When Mg1 O4 Si1 Zn1 in Imma is calculated with PBEsol, the calculated direct band gap is 3.086 eV.
When a two-dimensional structure of Mo1 S2 (biaxial strain ε$_{∥}$ = +2.4%) is calculated with LDA, the calculated direct band gap is 1.540 eV.
We ran GLLB-SC on Al1 In1 O3 in R3c (biaxial ε$_{∥}$ = +1%, (0001) plane) and found that its calculated direct band gap is 4.516 eV.
When 2H-CuAlO2 in P63/mmc (-3.6% biaxial strain in the (0001) plane) is calculated with HSE06+D3(BJ), the calculated direct band gap is 3.831 eV.
We ran LAK on Hf3 O8 Ti1 in Pmm2 (lattice parameters set to Hf$_{3}$SnO$_{8}$ values) and found that its calculated direct band gap is 3.023 eV.
We ran r2SCAN on Ge5 N8 Si1 in Pm (biaxial ε$_{∥}$ = +1.5%, (001) plane) and found that its calculated direct band gap is 2.842 eV.
When 4H-SiC in P6$_{3}$mc (biaxial ε$_{∥}$ = +4.5%, (0001) plane) is calculated with GW (G0W0 from PBEsol), the calculated direct band gap is 3.937 eV. Experiment gives unstrained SiC (3C, F-43m) a smallest direct gap of 6.0 eV (298 K).
We ran HSE06 on Hf1 O9 Pb3 Ti2 in Pm and found that its calculated direct band gap is 3.475 eV.
We ran PBE0@PBE on C8 Si7 Sn1 in Cm (-4.5% strain applied along the [001] axis) and found that its calculated direct band gap is 2.957 eV.
When Pb1 Sn1 Te2 in R$\bar{3}$m is calculated with HSE06, the calculated direct band gap is 0.612 eV.
We ran r2SCAN on B1 NaCl and found that its calculated direct band gap is 6.041 eV. Experiment gives it a band gap of 8.5 eV (NaCl type).
When BaCaHf2O6 in P4/mmm is calculated with LDA, the calculated direct band gap is 3.704 eV.
We ran rVV10 on ScCl3 in R-3 and found that its calculated direct band gap is 3.686 eV.
When Ba3 O9 Ti2 Zr1 in Pmm2 (-2% strain applied along the [001] axis) is calculated with HSE06, the calculated direct band gap is 3.925 eV.
When zinc-blende CdS in F$\bar{4}$3m (at 2 GPa) is calculated with LDA+SOC, the calculated direct band gap is 0.910 eV. When CdS (F-43m) at ambient pressure is measured, the band gap is 2.5 eV.
When zinc-blende GaAs in F-43m (-4.5% uniaxial strain along [111]) is calculated with GW (G0W0 from PBE) (remark: doubtful: the step to a band edge, which was taken from another method's bands, may not hold here), the calculated direct band gap is 0.277 eV. As measured, unstrained GaAs (cubic, F-43m) has a band gap of 1.42 eV (direct).